DFT results

* Mg7In4Sn [P-3m1], neutral Mg-on-In antisite (site 1 of 2), 48-atom cell: DFT-LDA electronic density of states near the Fermi level (within about 0.4 eV) 0.354 states/eV per atom
* tetragonal Mg$_{2}$Sc$_{2}$Ir$_{4}$B [I4/mmm]: r2SCAN+D3(BJ) electronic density of states near the Fermi level (within about 0.4 eV) 0.259 states/eV per atom
* cubic Pd$_{4}$Al [P2$_{1}$3]: HSE12 electronic density of states near the Fermi level (within about 0.4 eV) 0.282 states/eV per atom
* delta-WN [P-6m2], F substituting for N, 5.56% F: r2SCAN meta-GGA electronic density of states near the Fermi level (within about 0.4 eV) 0.427 states/eV per atom
* rhombohedral Y$_{3}$Mn$_{3}$S$_{8}$ [R-3m], neutral Mn vacancy defect (4-fold site), supercell size: 28 atoms: GGA-PBEsol (remark: not the ground state) electronic density of states near the Fermi level (within about 0.4 eV) 0.201 states/eV per atom, spin polarization around the Fermi energy 89.28 %, total magnetic moment per cell 21 μB, largest single-site spin moment (m$_{max}$) 4.045 μB
* tetragonal Mg$_{2}$ZnBN$_{3}$ [I4/mmm]: GGA-PBEsol electronic density of states near the Fermi level (within about 0.4 eV) 0.121 states/eV per atom, energy of mixing ΔE$_{mix}$ (reference states: Mg$_{3}$BN$_{3}$ and Zn$_{3}$BN$_{3}$, both in space group P4/mmm) -17.89 meV atom⁻¹
* Nb7V [I4/mmm], Zr substituting for V, 1 in 4: HSE06 hybrid DFT electronic density of states near the Fermi level (within about 0.4 eV) 1.210 states/eV per atom
* L10 CoPt: r2SCAN meta-GGA electronic density of states near the Fermi level (within about 0.4 eV) 0.848 states/eV per atom, spin polarization around the Fermi energy -64.47 %, largest single-site spin moment (m$_{max}$) 2.154 μB; vs lab value: ordered moment 1.7 μB (for Co, on a powder)
* tetragonal Ti$_{2}$Te [I4/mmm]: r2SCAN+SOC electronic density of states near the Fermi level (within about 0.4 eV) 0.807 states/eV per atom
* CsCl-type LaAg: HSE06 hybrid DFT electronic density of states near the Fermi level (within about 0.4 eV) 0.789 states/eV per atom
* tetragonal BaSc$_{2}$Pt$_{2}$ [I4/mmm], neutral Sc-on-Pt antisite defect, supercell size: 25 atoms: HSE06 hybrid DFT electronic density of states near the Fermi level (within about 0.4 eV) 0.732 states/eV per atom
* MgScNi4 [F-43m], neutral Mg-on-Ni antisite, 24-atom cell: r2SCAN meta-GGA electronic density of states near the Fermi level (within about 0.4 eV) 0.712 states/eV per atom
* monoclinic Ta$_{2}$InSe$_{2}$S$_{2}$ [Cm], neutral Se-on-In antisite defect, supercell size: 35 atoms: HSE06 hybrid DFT electronic density of states near the Fermi level (within about 0.4 eV) 0.346 states/eV per atom
* CsCl-type TiRu: r2SCAN meta-GGA electronic density of states near the Fermi level (within about 0.4 eV) 0.250 states/eV per atom
* orthorhombic Fe$_{5}$Ga$_{3}$ [Cmmm], Ru substitutional on Fe (site 1 of 3), Ru doping level: 20%: HSE06 hybrid DFT electronic density of states near the Fermi level (within about 0.4 eV) 0.297 states/eV per atom, spin polarization around the Fermi energy -6.87 %, total magnetic moment per cell 12.65 μB, largest single-site spin moment (m$_{max}$) 3.182 μB
* YSi3 [I4/mmm], Lu substituting for Y (17-fold site), 1 in 8: v2-sregTM electronic density of states near the Fermi level (within about 0.4 eV) 0.358 states/eV per atom